At the DFT (PBEsol) level, rock-salt magnesium telluride (+0.5% (001) biaxial strain) shows a volume of 26 Å³ per atom. As measured, unstrained MgTe (P63mc) has a volume of 33.00 Å³/atom (diffraction). At the r²SCAN+rVV10 level, the hafnium zirconium selenide Hf2ZrSe6 in P-31m (at 6 GPa) shows a volume of 22 Å³ per atom.